DFT results

At the GFN1-xTB (tight binding) level, Al4PAs3 (P-4m2) shows a volume of 21.6 Å³ per atom.
According to HSE06, SrCuSeF (P4/nmm) (-2% uniaxial strain along [110]) has a calculated smallest direct gap of 2.435 eV, an energy relative to the unstrained cell of 1.546 meV/atom and a uniaxial stress, positive in tension of -1.359 GPa. In experiments on SrCuSeF (P4/nmm), the band gap is 2.8 eV (film, UV-vis-NIR optical transmission).
According to r2SCAN+rVV10, Ti2Mo2SSe7 (P3m1) has a density of states within about 0.4 eV of the Fermi level of 0.256 states/eV per atom.
At the BEEF-vdW level, Ti₂MnTl (P4/mmm, no. 123) shows a volume of 16.9 Å³ per atom.
According to r2SCAN+SOC, Zr₄CdGa (I422, no. 97) (+1% [110] uniaxial strain) has a density of states within about 0.2 eV of the Fermi level of 0.968 states/eV per atom, an energy relative to the unstrained cell of 0.608 meV/atom and a uniaxial stress, positive in tension of 0.992 GPa.
At the SOGGA11-X level, CaBr₃ (P1̄, no. 2) (at the lattice parameters of SrBr₃) shows a calculated band gap of 4.39 eV.
According to PBEsol, Ag₄TiTe₄ (I4̄2m, no. 121) ((110) in-plane biaxial strain of -3%) has a lowest optical phonon at the zone centre (negative if imaginary) of 27.20 cm⁻¹.
According to LAK, Co₄Si₃Ge₅ (P4̄3m, no. 215) (remark: doubtful: it includes the strain energy of another functional's geometry) has an energy of mixing from CoSi2 and CoGe2 in the Fm-3m structure of 45.98 meV/atom.